First-principles data

Formula  Symmetry  System  Method  Net moment [μB per atom]  lab value
SnVMoS6  No. 156  external pressure of 4 GPa  TASK  0.1  -
MnCo4Pd  No. 156  -  OFR2  1.7  -
Ti2Ag3  No. 139  external pressure of 5 GPa  rMS-RPBEl  0.4  -
MnCoFe2  P4/mmm  +1.5% uniaxial strain along [001]  WC  1.8  -
RbKMoCl4Br2  No. 5  -  HSE06 hybrid DFT  0.2  -
FeAlO4  No. 14  using the RuAlO4 cell parameters  r2SCAN meta-GGA  0.5  -
Fe3Pd3Pt2Ni2  No. 6  -  DFT (PBEsol)  1.2  -
MnAg3Se4  No. 121  ferromagnetic (001) planes stacked antiferromagnetically  HSE06 hybrid DFT  0.0  -
tetragonal SrRuO3  No. 140  -  HSE06 hybrid DFT  0.4  SrRuO3 (orthorhombic perovskite, Pnma): saturation moment per atom 0.32 μB (single crystal, magnetization)
YCuF6  R-3  -  PBEsol+U  0.2  -
Mn4SnSb3  No. 187  up-up-down spin configuration  mBEEF  0.5  -
TiMoCo3Pt3  No. 115  -0.75% (001) biaxial strain  DFT (PBEsol)  0.3  -